First-principles data

stannic selenide [I-42d, #122] / evGW@r²SCAN / computed E_gap 2.8 eV [experiment: SnSe2 (P-3m1): band gap = 1.02 eV]
O1-nickel(IV) oxide / r²SCAN / computed E_gap 1.3 eV
MgCdZnHgSe4 [Pm], 2 + 2 superlattice / r²SCAN / computed E_gap 1.0 eV
CoNb3 [Pm-3n, #223] / WC / computed E_gap 0.0 eV
CoPdSi2 [P21/m], 1 + 1 superlattice / HSE12 / computed E_gap 0.0 eV
Al2TiCd [P4/mmm, #123] / HSE / computed E_gap 0.0 eV
BaSrAu2As2 [P-3m1], 1 + 1 superlattice / HSE / computed E_gap 0.0 eV
B2 CdNd / r²SCAN / computed E_gap 0.0 eV
rock-salt stannous telluride / SG4 / computed E_gap 0.0 eV [experiment: band gap = 0.18 eV (rock salt)]
Hf2Zr2FeCoNi2 [Amm2], 2 + 2 superlattice / HISS / computed E_gap 0.0 eV
boron monoselenide, ultrathin sheet, bilayer, 0° twist, Se atop B / rVV10 / computed E_gap 2.2 eV
SnZrSi2O8 [I-4, #82], m/n superlattice, m = 1, n = 1 / HSE / computed E_gap 4.8 eV
SbTeSe [C2/m, #12] / B1WC / computed E_gap 1.0 eV
CuSrSi2 [Cmcm, #63] / SCAN+rVV10 / computed E_gap 0.0 eV
B1 magnesium selenide / HSE / computed E_gap 2.7 eV [experiment: MgSe (zinc blende, F-43m): band gap = 4.05 eV (300 K)]
BiLuO4 [C2/c, #15] / DD-RSH-CAM+SOC (remark: doubtful: the result may owe much to the strain of another method's geometry) / computed E_gap 3.3 eV